{"compound": "BaMnCuAs2", "space_group": "P42/mmc", "method": "r2SCAN meta-GGA", "enthalpy of formation [eV per atom]": -0.8}
{"compound": "KSnP", "space_group": "P6_3mc, #186", "method": "DFT (PBE)", "average volume per atom [Å³ per atom]": 30}
{"compound": "CrHF2", "space_group": "I41/amd", "method": "r²SCAN+U", "enthalpy of formation [eV per atom]": -1.9}
{"compound": "Ca2Mn2O5", "space_group": "Pbam, #55", "method": "r2SCAN meta-GGA", "largest site-resolved magnetic moment [μB]": 3.02, "magnetisation μ_0M [T]": 0.00, "E(lowest non-FM order) − E(FM) [meV per magnetic atom]": -132}
{"compound": "Ba2AuBi", "space_group": "Cmcm, #63", "method": "r2SCAN meta-GGA", "net magnetization [μ_B/atom]": 0.0}
{"compound": "TlAuI3", "space_group": "C2/m, #12", "method": "r²SCAN+rVV10", "enthalpy of formation [eV per atom]": -0.3}
{"compound": "Ca2Ag3Al14", "space_group": "R3m, #160", "method": "r2SCAN meta-GGA", "average volume per atom [Å³ per atom]": 18}
{"compound": "CsLiF2", "space_group": "Ima2, #46", "method": "the learned potential PET-MAD, at its own relaxed structure and not DFT's", "equilibrium volume V_0 from a machine-learned potential [Å³ per atom]": 20.13, "MLIP formation energy [eV per atom]": -2.890, "energy relative to competing phases (MLIP) [meV per atom]": 124, "expt.": "CsLiF2 (C2/c): volume 17.88 Å³/atom (diffraction)"}
{"compound": "LiAuO2", "space_group": "Immm, #71", "method": "HSE06 hybrid DFT", "calculated band gap [eV]": 3.2}
{"compound": "Mg2GeSe4", "space_group": "I-4", "method": "HSEsol", "net magnetization [μ_B/atom]": 0.0}
{"compound": "NaRhSb", "space_group": "P4/nmm, #129", "method": "r2SCAN meta-GGA", "calculated density [g/cm3]": 6.16, "decomposition energy (negative if stable) [meV per atom]": -16, "cohesive energy of the solid [eV per atom]": 3.53, "Fermi-level density of states [per eV per atom]": 0.62}
{"compound": "K4MnO3I2", "space_group": "P21/m", "method": "r²SCAN+rVV10", "enthalpy of formation [eV per atom]": -1.8}